Within r²SCAN, the Ta-V-Fe compound Ta2VFe3 (R-3m, no. 166) (parallel spin configuration) (remark: doubtful) is found to have a cell volume per atom of 13.8 A^3/atom.

PbGe3C2 (P3m1) (-1.5% biaxial strain in the (11-20) plane) was studied in r²SCAN, where its cell volume per atom equals 17.5 A^3/atom.

Within r²SCAN, Sb3Ga2N5 (I-4m2) is found to have a cell volume per atom of 15.2 A^3/atom.

Within r²SCAN, titanium cobalt boride (TiCo2B4) (Immm, no. 71) is found to have a cell volume per atom of 8.0 A^3/atom.

Ti4MnCo (Cmmm) was studied in HISS+SOC, where its cell volume per atom equals 14.1 A^3/atom.

antiperovskite La3InN (Pm-3m) (+1.5% biaxial strain in the (001) plane) was studied in PBEsol, where its cell volume per atom equals 26.6 A^3/atom. In the lab, unstrained La3InN (Pm-3m) shows a volume of 26.96 Å³/atom (diffraction).

Within PBEsol, Cs4ZnCdSb2H2 (Pm, no. 6) (uniaxial [001] strain of +1%) is found to have a cell volume per atom of 36.0 A^3/atom.

Within HSE06, the Cu-Ga compound CuGa3 (P4_2/mnm, no. 136) is found to have a cell volume per atom of 17.9 A^3/atom.

Within PBEsol, the Sc-Pt-Ni-Al compound Sc4PtNi2Al (R-3m, no. 166) (-1.5% isotropic strain within the (0001) plane) is found to have a cell volume per atom of 16.6 A^3/atom.

Within MACE-MPA-0 (machine-learned potential), HfZr2CrC4 (P1) (P1 order) is found to have a cell volume per atom of 12.1 A^3/atom.

Pb8S5Se3 (Cm) (Cm order with 50% unlike pairs) was studied in r²SCAN, where its cell volume per atom equals 27.7 A^3/atom.

Within r2SCAN+rVV10, the Sc-Ti-Pd compound ScTiPd (P-62m, no. 189) is found to have a cell volume per atom of 18.5 A^3/atom.